cubic Cs2LiInF6 in Fm-3m was studied in PBE0, where its enthalpy of formation equals -2.85 eV per atom.
Within r2SCAN, Sr2ZrTiO6 in P21/c is found to have a volume of 12.9 A^3/atom.
orthorhombic RbBBrF3 in Pmn21 was studied in DD-r2SCANH with spin-orbit coupling, where its calculated VBM–CBM gap equals 9.19 eV.
Within r2SCAN, orthorhombic CeTa3O9 in Pmmm is found to have a maximum local magnetic moment of 0.92 μB, a Js of 0.00 T and an E(lowest non-FM order) − E(FM) of -1 meV per magnetic atom.
Within PBE, hexagonal ThV2O7 in P63/mmc is found to have a calculated VBM–CBM gap of 2.98 eV.
tetragonal BaHfN2 in P4/nmm was studied in r2SCAN+rVV10, where its net magnetic moment μ equals 0.00 Bohr magnetons per atom.
hexagonal EuTl3 in P63/mmc was studied in r2SCAN, where its calculated VBM–CBM gap equals 0.00 eV.
rhombohedral Ba3Os2O9 in R3m was studied in PBE, where its mass per unit volume equals 7.28 g/cm3, its energy of cohesion equals 5.52 eV per atom and its density of states at the Fermi level equals 0.40 per eV per atom.
In the lab, Sr2ZnGe2O7 (P-421m) shows a band gap of 4.31 eV (powder, 295 K, diffuse reflectance). Sr2ZnGe2O7 in P-421m was studied in r2SCANh, where its calculated direct band gap equals 4.77 eV, its mass per unit volume equals 4.69 g/cm3 and its energy relative to the most stable decomposition products equals -20 meV/atom.
Within HSE06, Ca2MnO2(OH)3 in P-1 is found to have a volume of 11.5 A^3/atom.
triclinic Fe2OBr2F in P-1 was studied in r2SCAN+rVV10, where its mass per unit volume equals 4.05 g/cm3, its energy relative to the most stable decomposition products equals 56 meV/atom and its energy of cohesion equals 4.12 eV per atom.
Within r2SCAN, monoclinic CsLa2CuSe6 in C2/m is found to have a calculated VBM–CBM gap of 0.82 eV.